DFT results

With HSE06, we obtain for FeSi-type RuGe a computed minimum vertical gap between the valence and conduction bands of 0.70 eV, a computed band gap including spin-orbit coupling of 0.51 eV and a computed E$_{g}$^dir (with SOC) of 0.59 eV. In the lab, it shows a band gap of 0.15 eV (B20 cubic, ceramic, electrical resistivity). Calculations on KGaP2O7 [P21/c] with HSE06 yield a computed minimum vertical gap between the valence and conduction bands of 6.81 eV and a computed band gap including spin-orbit coupling of 6.69 eV. Calculations on Li2CeYF8 [I-4] with HSE06 yield a computed minimum vertical gap between the valence and conduction bands of 4.87 eV. Calculations on Cr2MoO8 [Cm] with HSE06 yield a computed minimum vertical gap between the valence and conduction bands of 2.76 eV.